Calculated properties

Compound, Symmetry, Case, experiment, Theory, Remark, Result
willemite-II silicon nitride, -, "neutral H interstitial defect, 28-atom cell", undoped Si3N4 (amorphous): band gap = 5.0 eV (approximate value), r2SCAN meta-GGA, -, calculated widest gap in the density of states around E_F 4.665 eV; calculated E_gap (HOMO-LUMO) 0.000 eV
SnZnTeSe, R3m, -, -, rev-vdW-DF2, -, mean atomic volume 28 Å3/atom
SnGeSiN4, P2_1/m, -, -, DFT-LDA, -, lattice constant a 8.082 Å; lattice parameter b 3.098 Å; cell length c 8.195 Å
Ga3Al3AsP5, Cm, -, -, GFN1-xTB (tight binding), -, G_Hill 35.27 GPa; polycrystalline Young's modulus (Hill) 89.03 GPa; Γ-point frequency of the computational cell's topmost phonon branch 392.6 cm⁻¹; enthalpy of mixing ΔH_mix from the Cm end members GaAlAs2 and GaAlP2 -15.80 meV atom⁻¹; ν (Hill average) 0.262; Vickers hardness predicted by an empirical model 5.326 GPa
In2GaP3, I-4m2, "Cd replacing Ga, under -1% of biaxial strain in the (001) plane (on the ordered crystal's own axes), 1 in 5", -, r2SCAN meta-GGA, doubtful: it includes the strain energy of another functional's geometry, substitution energy E_sub 1.4 eV
CsCl-type CsI, Pm-3m, -, volume = 47.62 Å³/atom (diffraction), MACE-MPA-0 (machine-learned potential), -, mean atomic volume 51 Å3/atom
(001)-oriented monoclinic zirconium dioxide surface, P2_1/c, 7.8 Å film, ZrO2 (phase not stated): electron affinity = 2.5 eV, HSE06@PBE, -, E_vac − E_CBM 2.6 eV
Nb2Cd3SbP3, R3m, -, -, PET-OMAD-S (machine-learned potential), doubtful: the cell and its end members may not have kept one structure, enthalpy of mixing ΔH_mix from the P-43m end members Nb2Cd3P4 and Nb2Cd3Sb4 -20.55 meV atom⁻¹